Computed values

MgV3Fe8 (R3m) by MACE-MPA-0 (machine-learned potential) (remark: without LO-TO splitting) => highest zone-center phonon frequency 334 cm⁻¹
RuNiAl (P3m1) by r²SCAN (remark: doubtful; without LO-TO splitting) => highest zone-center phonon frequency 372 cm⁻¹
Li2SnGeSe4 (Cm) by SevenNet-0 (machine-learned potential) (remark: doubtful: it relaxed to a cell whose proportions differ from the given one's by over 8%; without LO-TO splitting) => highest zone-center phonon frequency 287 cm⁻¹
Sc4InC2Pb (P-6m2) by PET-OMAD-S (machine-learned potential) (remark: without LO-TO splitting) => highest zone-center phonon frequency 515 cm⁻¹
LiNbCoAl (F-43m) by SG4 (remark: without LO-TO splitting) => highest zone-center phonon frequency 507 cm⁻¹
VFe2Ni5 (I4/mmm) by PET-OMat-S (machine-learned potential) (remark: without LO-TO splitting) => highest zone-center phonon frequency 294 cm⁻¹
Li3PO4 (Pnma), +1% biaxial strain in the (010) plane by r²SCAN (remark: without LO-TO splitting) => highest zone-center phonon frequency 1146 cm⁻¹ [observed: unstrained Li3PO4 (Pnma): highest zone-centre phonon 1153 cm⁻¹ (powder, infrared absorption)]
Ta2W5 (R-3m) by PET-MAD-S 1.6 (machine-learned potential) (remark: without LO-TO splitting) => highest zone-center phonon frequency 173 cm⁻¹